PBEsol gives rhombohedral Al3 Cd2 Cr1 O8 in R-3m, no. 166 (strained +1.12% in shear between [11-20] and [0001]) a theoretical VBM–CBM gap of 1.24 eV. DD-r2SCANH predicts that tetragonal Cu1 La1 O1 S1 in P4/nmm, no. 129 (using the LaCuOSe cell parameters) has a theoretical VBM–CBM gap of 3.05 eV. Experimentally, unstrained Cu1 La1 O1 S1 (ZrCuSiAs type, P4/nmm) has a band gap of 3.1 eV. HSE12+SOC gives Mo2Co in I4/mcm a theoretical VBM–CBM gap of 0.00 eV. HSE06 gives orthorhombic Bi3 Cs1 Rb1 in Fmmm, no. 69 a theoretical VBM–CBM gap of 0.00 eV. r2SCAN predicts that rhombohedral ordered PbS0.25Se0.5Te0.25 in R3m, no. 160 (30% unlike-species pairs, R3m ordering) has a theoretical VBM–CBM gap of 0.76 eV. rSCAN gives wurtzite CdTe in P63mc (+1.2% shear strain between [11-20] and [1-100]) a theoretical VBM–CBM gap of 1.13 eV. Experimentally, CdTe (P63mc) has a band gap of 1.47 eV (film, UV-Vis absorption). HSE06 gives tetragonal Mn1 Ni2 Pt1 in P4/mmm, no. 123 (using the MnPtPd2 cell parameters) a theoretical VBM–CBM gap of 0.00 eV. HSE06 predicts that a sheet of ordered ZrS1.5Se0.5 has a theoretical VBM–CBM gap of 1.64 eV.